compound & symmetry & system & theory & result & lab value \\
\hline
Zr$_{2}$ReAl$_{3}$ & P6$_{3}$/mmc & - & r2SCAN & volume 17 Å³/atom & - \\
IrSiS & P2$_{1}$/c & - & r²SCAN+rVV10 & shear modulus 104 GPa; Young's modulus 261 GPa & - \\
α-chromia & - & - & r2SCAN & energy of formation -2.4 eV/atom & formation enthalpy = -1134.7 kJ/mol (eskolaite, 298 K) \\
LiSc$_{2}$(SH)S$_{3}$ & Pm & - & r2SCAN & volume 20 Å³/atom & - \\
Zr$_{3}$As & P4$_{2}$/n & (101) slab & r2SCAN & surface energy 1.8 J/m2 & - \\
PtTi$_{13}$O$_{28}$ & C2 & - & r²SCAN+U & bulk modulus 193 GPa & - \\
LuNb$_{3}$O$_{6}$ & R-3 & - & r2SCAN & net moment 0.0 μB/atom & - \\
Sr$_{2}$GdOsO$_{6}$ & C2/m & - & r2SCAN & bulk modulus 148 GPa & - \\
Ba$_{2}$ZrTiO$_{6}$ & Fm-3m & - & DD-r²SCANH with spin-orbit coupling & calculated band gap 4.5 eV & Ba2ZrTiO6 (alloy, Pm-3m): band gap = 3.3 eV (diffuse reflectance) \\
In2SbAs & I-42d & (110) surface & r²SCAN+rVV10 & surface energy 0.6 J/m2 & - \\
Co$_{2}$NiPt$_{3}$ & P2$_{1}$/m & - & r2SCAN & largest atomic moment 2.21 μB; magnetisation 0.92 T; size of the spin polarisation at Fermi level 65 %; lead of parallel spins over the best other order 27 meV per magnetic atom & - \\
ordered Mg$_{0.75}$Zn$_{0.25}$S & I-42m & - & HSEsol & energy of formation -1.4 eV/atom & - \\